DFT results

crystal; symmetry; method; volume per atom [Å³/atom]; measured
L12 Zn₃Ti; Pm3̄m; r2SCAN; 14.6; volume 15.20 Å³/atom (diffraction)
cubic Ir₆Sr₅O₁₈; Im3̄; r2SCAN; 13.8; -
orthorhombic Lu₂BaO₄; Pnma; r2SCAN; 14.9; -
monoclinic CuBr₂O₆; P2₁; r2SCAN+U; 14.2; -
rhombohedral Hf₂AsTe₂; R3̄m; r2SCAN; 26.8; -
monoclinic ThB₂O₅; C2/c; r2SCAN; 12.7; volume 12.59 Å³/atom (diffraction)
orthorhombic VScO₄; Cmcm; r2SCAN; 13.0; VScO4 (I41/amd): volume 11.79 Å³/atom (296 K, diffraction)
tetragonal Ag₂KSbS₄; I4̄2m; r2SCAN+rVV10; 24.6; volume 25.01 Å³/atom (diffraction)
cubic ErHo₆S₈; Fm3̄m; PBEsol; 21.0; -
monoclinic WHgO₄; C2/c; r2SCANh; 13.6; volume 13.47 Å³/atom (295 K, diffraction)
monoclinic InAg₂; C2/c; r2SCAN; 18.9; -
monoclinic In₂ZnGeN₄; Pc; r2SCAN; 13.3; -